DFT results

We ran MS2 on Cs3Bi2I6Cl3 (P-3m1) and found that its lattice parameter along the a axis is 8.325 Å and its cell parameter along the c axis is 10.106 Å. In experiments on Cs3Bi2I6Cl3 (P-3m1), a = 8.244, c = 10.034 Å (trigonal layered <111> halide perovskite, 300 K, synchrotron powder XRD refinement).
We ran BEEF-vdW on In2Te3 (Imm2) and found that its lattice parameter along the a axis is 4.490 Å, its cell parameter along the b axis is 13.509 Å and its cell parameter along the c axis is 6.426 Å.
When SmPd2Al3 (P6/mmm) is calculated with r2SCAN+rVV10, the lattice parameter along the a axis is 5.391 Å and the cell parameter along the c axis is 4.206 Å. Measurements on it find a = 5.413, c = 4.2 Å (diffraction).
When Pb4FeSb6S14 (P21/c) is calculated with HSEsol, the lattice parameter along the a axis is 3.996 Å, the cell parameter along the b axis is 19.027 Å, the cell parameter along the c axis is 15.565 Å and the lattice angle β is 91.77 degrees.
We ran HSEsol on DyCuGe (P6_3mc) and found that its lattice parameter along the a axis is 4.218 Å and its cell parameter along the c axis is 7.095 Å. In experiments on it, a = 4.231, c = 7.179 Å (polycrystal, 300 K, powder XRD).
When Ba3Ho2P4S16 (Pbcn) is calculated with optB88-vdW, the lattice parameter along the a axis is 19.137 Å, the cell parameter along the b axis is 10.264 Å and the cell parameter along the c axis is 12.637 Å. When Ba3Ho2P4S16 (Pbcn) is measured, a = 19.088, b = 10.248, c = 12.565 Å (293 K, diffraction, on the paper's own axes).
When TeCl4 (C2/c) is calculated with vdW-DF2, the lattice parameter along the a axis is 17.229 Å, the cell parameter along the b axis is 10.719 Å, the cell parameter along the c axis is 15.381 Å and the lattice angle β is 116.80 degrees.
When covellite CuS (P6_3/mmc) is calculated with revPBE, the lattice parameter along the a axis is 3.840 Å and the cell parameter along the c axis is 16.665 Å. Experimentally, it has a = 3.8, c = 16.43 Å.
When Pb7O4(BO3)Br3 (C2/c) is calculated with HSEsol, the lattice parameter along the a axis is 16.186 Å, the cell parameter along the b axis is 8.841 Å, the cell parameter along the c axis is 21.262 Å and the lattice angle β is 98.03 degrees.
When LaOs4Sb12 (Im-3) is calculated with PBE+D3, the lattice parameter along the a axis is 9.318 Å. As measured, it has a = 9.303 Å (filled skutterudite).
When Hf2SnC MAX phase is calculated with BEEF-vdW, the lattice parameter along the a axis is 3.345 Å and the cell parameter along the c axis is 14.500 Å. When it is measured, a = 3.32, c = 14.388 Å.
We ran PBE on skutterudite CoP3 and found that its lattice parameter along the a axis is 7.723 Å. In the lab, it shows a = 7.707 Å (skutterudite, 298 K).
When TaPt3 (P2_1/m) is calculated with revPBE, the lattice parameter along the a axis is 4.947 Å, the cell parameter along the b axis is 5.622 Å, the cell parameter along the c axis is 9.421 Å and the lattice angle β is 100.62 degrees.
We ran revPBE+D3 on spinel ZnFe2O4 (Fd-3m) and found that its lattice parameter along the a axis is 8.466 Å. In the lab, it shows a = 8.43 Å (franklinite, spinel).
When 2H-GaS is calculated with RPBE (remark: it relaxed far from the starting structure), the lattice parameter along the a axis is 3.676 Å and the cell parameter along the c axis is 19.245 Å. When GaS (P63/mmc) is measured, a = 3.586 Å (GaS type).
When 211 MAX phase Nb2AlC is calculated with AM05, the lattice parameter along the a axis is 3.083 Å and the cell parameter along the c axis is 13.869 Å. Experimentally, it has a = 3.107, c = 13.888 Å (polycrystal, aluminium-poor samples).